Q: What does N12 give for trirutile-type Bi₂MgO₆ (+3% uniaxial strain parallel to [001]) (remark: without LO-TO splitting)?
A: The ω_max(Γ) is 626 1/cm.

Q: What does BEEF-vdW give for hexagonal AgLiP₂Sr₂ in P6̄m2, no. 187 (remark: without LO-TO splitting)?
A: The ω_max(Γ) is 325 1/cm.

Q: What does DFT-r2SCAN give for tetragonal IrPtW₂ in P4/mmm, no. 123 (remark: without LO-TO splitting)?
A: The ω_max(Γ) is 186 1/cm.

Q: What does PET-OMAD-S (machine-learned potential) give for orthorhombic platinum digermanide (PtGe₂) in Pnnm, no. 58 (biaxially strained by +1% in the (001) plane) (remark: without LO-TO splitting)?
A: The ω_max(Γ) is 234 1/cm.

Task: estimate the DFT-r2SCAN result for Z phase (CrNTa) ((001) biaxial strain, ε∥ = +1.5%, ε⊥ = 0) (remark: without LO-TO splitting).
Answer: ω_max(Γ) 572 1/cm

Task: estimate the DFT-r2SCAN result for trigonal CsF₆HgLi in P312, no. 149 (remark: without LO-TO splitting).
Answer: ω_max(Γ) 462 1/cm

Q: What does DFT-r2SCAN give for B3PAsSb in Cm (+1.6% uniaxial strain along [100]) (remark: without LO-TO splitting)?
A: The ω_max(Γ) is 743 1/cm.

Q: What does DFT-PBEsol give for monoclinic Al₂B₂GaP₅ in Cm, no. 8 (+1.5% uniaxial strain parallel to [010]) (remark: without LO-TO splitting)?
A: The ω_max(Γ) is 686 1/cm.

Q: What does DFT-r2SCAN give for orthorhombic FeNi₄ in Immm, no. 71 (biaxially strained by +3% in the (100) plane) (remark: without LO-TO splitting)?
A: The ω_max(Γ) is 248 1/cm.

Q: What does DFT-PBEsol give for tetragonal GaPt₂SbZr₂ in I4̄2d, no. 122 (remark: without LO-TO splitting)?
A: The ω_max(Γ) is 236 1/cm.

Q: What does DFT-r2SCAN give for La4Pt4SbAs3 in Imm2 (remark: without LO-TO splitting)?
A: The ω_max(Γ) is 223 1/cm.

Q: What does PBE0 give for orthorhombic Ca₃F₂Ge in Cmcm, no. 63 (in the Ca₃SnF₂ lattice) (remark: without LO-TO splitting)?
A: The ω_max(Γ) is 394 1/cm.

Q: What does DFT-r2SCAN give for CsPb2F5 in I4/mmm (+1.6% uniaxial strain along [100], other dimensions held) (remark: without LO-TO splitting)?
A: The ω_max(Γ) is 317 1/cm.

Q: What does DFT-r2SCAN give for cubic AgBaH₆Ir in F4̄3m, no. 216 (remark: without LO-TO splitting)?
A: The ω_max(Γ) is 2040 1/cm.

Q: What does BEEF-vdW give for anatase titanium dioxide in I4₁/amd, no. 141 (remark: without LO-TO splitting)?
A: The ω_max(Γ) is 597 1/cm.
Experimentally, it has a highest zone-centre phonon of 639 cm⁻¹ (anatase, powder, Raman).

Q: What does SevenNet-0 (machine-learned potential) give for Ti2WSi2 in P4/mbm (remark: without LO-TO splitting)?
A: The ω_max(Γ) is 436 1/cm.